## VPtTe4 (P2/m), +1.5% [001] uniaxial strain
r2SCAN+rVV10 results
magnetization M: 0.3 μB/atom

## Mn3Zn9B5 (P-62m)
PBE results
magnetization M: 0.3 μB/atom

## MnCoPt6 (P4/mmm)
PBEsol results
magnetization M: 0.9 μB/atom

## CaFe3Al9 (R32)
PBE results
magnetization M: 0.0 μB/atom

## EuMg2Sb2 (P-3m1), at 6 GPa
r2SCAN results
magnetization M: 1.4 μB/atom
observed: EuMg2Sb2 (trigonal CaAl2Si2-type, P-3m1) at ambient pressure: saturation moment per atom = 1.4 μB (single crystal, in a saturating field, 1.8 K, isothermal magnetization up to 5.5 T)

## manganese(II) bromide, 2D form, +1.5% in-plane biaxial strain
LDA (VWN) results
magnetization M: 1.7 μB/atom

## ThCr2Si2-type BaCo2As2, ↑↓↑↓ spin stacking of (110) planes
LDA results
magnetization M: 0.0 μB/atom

## TmCd (Pm-3m), using the TmZn cell parameters
PBEsol results
magnetization M: 0.6 μB/atom

## Cs3CoBr5 (I4/mcm), (001) biaxial strain, ε = +1%
LDA results
magnetization M: 0.3 μB/atom

## NiFe (C2/m), +1.5% biaxial strain in the (001) plane
LDA results
magnetization M: 1.6 μB/atom
observed: unstrained Fe0.5Ni0.5 (alloy, Fm-3m): saturation moment per atom = 1.65 μB (magnetisation)

## tau-boride Hf2Co21B6
PBE results
magnetization M: 0.7 μB/atom

## KFe2As2 (I4/mmm), -4.5% uniaxial strain along [110]
PBE results
magnetization M: 0.4 μB/atom

## VSn2S6, sheet, +2% biaxial strain in its plane
LDA results
magnetization M: 0.1 μB/atom

## cubic Laves phase ZrCo2, in the ferromagnetic phase
PBE results
magnetization M: 0.1 μB/atom

## Mn3Co3Ni2 (P4mm)
LDA results
remark: doubtful
magnetization M: 0.6 μB/atom

## HgMnSSe (P3m1), using the HgZnSSe cell parameters
WC results
magnetization M: 1.2 μB/atom

## Mn3HgSTe3 (P3m1)
LDA results
magnetization M: 1.8 μB/atom

## Mn2PtNi5 (Pmmm), +1% [100] uniaxial strain
WC results
magnetization M: 1.1 μB/atom

## NaNdS2 (R-3m), +1% biaxial strain parallel to (0001), zero out-of-plane strain
PBE results
magnetization M: 0.8 μB/atom

## CuCo2Ni (Pmm2)
r2SCAN results
magnetization M: 1.1 μB/atom

## NaCrWS4 (P2/m)
PBEsol results
magnetization M: 0.2 μB/atom

## Co2Pt3Ni (C2/m), (001) biaxial strain, ε = -1.5%
LDA results
magnetization M: 0.8 μB/atom

## tetrairon nitride (P-43m)
PBEsol results
magnetization M: 1.4 μB/atom
observed: Fe4N (Pm-3m): saturation moment per atom = 1.78 μB

## Mn2Cl3Br3, 2D form
HSE06 results
magnetization M: 1.0 μB/atom

## Co2PtCu (Cm)
r2SCAN results
magnetization M: 1.0 μB/atom

## YCo4B (P6/mmm), in the ferromagnetic phase
r2SCAN results
magnetization M: 0.8 μB/atom
observed: YCo4B (CeCo4B type, P6/mmm): saturation moment per atom = 0.442 μB (4.2 K)

## Fe3SSe2 (P3m1), on the lattice of Cu3SSe2
PBE results
magnetization M: 1.2 μB/atom

## Sc5FeN6 (P-3m1)
r2SCAN results
magnetization M: 0.1 μB/atom

## CeRu2Si2 (I4/mmm)
PBE results
magnetization M: 0.1 μB/atom

## Pb2HfRuO6 (P4/mmm)
HSEsol results
remark: doubtful
magnetization M: 0.2 μB/atom

## Fe3SeTe2 (P4mm), +3% [100] uniaxial strain
PBE+D3(BJ) results
magnetization M: 1.0 μB/atom

## GdYAs2 (R-3m)
PBEsol results
magnetization M: 1.7 μB/atom